Computed values

| compound | symmetry | system | method | remark | result | lab value |
|---|---|---|---|---|---|---|
| C1 Na4 O6 Si1 | C2, no. 5 | under 8 GPa pressure | PBE | - | density 2.639 g/cm³; mean nearest-neighbor separation 1.689 Å; mean Na-site bond distance (CN = 2) 2.209 Å | - |
| Ge5As3 | Pm-3m | - | PBE | - | density 6.072 g/cm³; mean nearest-neighbor separation 2.719 Å; lattice parameter a 5.438 Å; first-shell ⟨d⟩ at the Ge site 2.719 Å | - |
| Zn2Si2C3 | R3m | - | PBEsol | - | density 4.755 g/cm³; mean nearest-neighbor separation 1.908 Å; lattice parameter a 3.245 Å; unit cell dimension c 25.62 Å; mean Si-site bond distance (CN = 4) 1.955 Å | - |
| Mo2TiVO8 | Pmmm | - | PBE | - | density 5.349 g/cm³; mean nearest-neighbor separation 1.971 Å; lattice parameter a 2.887 Å; b lattice parameter 6.620 Å; unit cell dimension c 6.802 Å; mean Mo-site bond distance (CN = 6) 2.008 Å | - |
| N6 Nb5 Zr1 | P-6m2, no. 187 | - | PBEsol | - | density 8.380 g/cm³; mean nearest-neighbor separation 2.190 Å; lattice parameter a 2.980 Å; unit cell dimension c 16.49 Å | - |
| Ca1 Fe4 O8 | R-3m, no. 166 | - | PBEsol | - | density 4.469 g/cm³; mean nearest-neighbor separation 1.921 Å; lattice parameter a 5.523 Å; unit cell dimension c 16.52 Å; mean Fe-site bond distance (CN = 6) 1.888 Å | - |
| In1 N1 | - | - | r2SCAN | - | density 6.839 g/cm³; mean nearest-neighbor separation 2.164 Å; lattice parameter a 3.551 Å; unit cell dimension c 5.729 Å; mean In-site bond distance (CN = 4) 2.166 Å | density = 6.88 g/cm³ (wurtzite, 300 K), a = 3.548 Å (hexagonal) |
| Ga3 Ge1 S7 Sb1 | P3m1, no. 156 | - | rVV10 | - | density 4.173 g/cm³; mean nearest-neighbor separation 2.546 Å; lattice parameter a 3.707 Å; unit cell dimension c 21.00 Å; mean Ga-site bond distance (CN = 6) 2.580 Å | - |
| Ge1 In2 Li1 | F-43m, no. 216 | - | r2SCAN | - | density 5.847 g/cm³; mean nearest-neighbor separation 3.055 Å; lattice parameter a 7.056 Å; mean In-site bond distance (CN = 8) 3.055 Å | - |
| O4 Se1 Sn1 | Cmmm, no. 65 | - | PBEsol | - | density 6.026 g/cm³; mean nearest-neighbor separation 2.046 Å; lattice parameter a 6.701 Å; b lattice parameter 6.749 Å; unit cell dimension c 3.188 Å; mean Se-site bond distance (CN = 6) 2.047 Å | - |
| Cl8 Li6 Ni1 | Fm-3m, no. 225 | - | PBE | - | density 2.358 g/cm³; mean nearest-neighbor separation 2.499 Å; lattice parameter a 10.26 Å; mean Ni-site bond distance (CN = 6) 2.422 Å | a = 10.235 Å (powder, X-ray diffraction) |
| Au2 Nb1 Zr1 | Amm2, no. 38 | - | r2SCAN | - | density 12.93 g/cm³; mean nearest-neighbor separation 2.851 Å; lattice parameter a 4.605 Å; b lattice parameter 2.877 Å; unit cell dimension c 11.21 Å; mean Au-site bond distance (CN = 11) 2.907 Å | - |
| Al2 O6 Pb1 Sn1 | P4/mmm, no. 123 | - | LDA | - | density 7.803 g/cm³; mean nearest-neighbor separation 1.982 Å; lattice parameter a 3.718 Å; unit cell dimension c 7.326 Å; mean Al-site bond distance (CN = 6) 1.854 Å | - |
| ordered Cd$_{0.5}$Zn$_{0.5}$SnO$_{3}$ | R3, no. 146 | R3 chemical order, 77% hetero-pairs | PBE | - | density 6.769 g/cm³; mean nearest-neighbor separation 2.082 Å; lattice parameter a 5.485 Å; unit cell dimension c 28.88 Å | - |
| As1 Ti1 | Fm-3m, no. 225 | - | PBE | - | density 5.832 g/cm³; mean nearest-neighbor separation 2.595 Å; lattice parameter a 5.191 Å; min. NN distance for Ti 2.595 Å | - |
| In8 N7 Sb1 | Cm, no. 8 | - | PBE | doubtful: the k-mesh, or the interpolation on it, may be too coarse | density 6.579 g/cm³; mean nearest-neighbor separation 2.226 Å; lattice parameter a 25.25 Å; b lattice parameter 3.636 Å; unit cell dimension c 6.470 Å; cell angle beta (conventional cell) 104.6 degrees | - |